Computed values

Compound  Symmetry  Method  Volume [Å³ per atom]  measured
NbMnGe  P6̄2m, No. 189  DFT (PBEsol)  14.1  volume 14.94 Å³/atom (diffraction)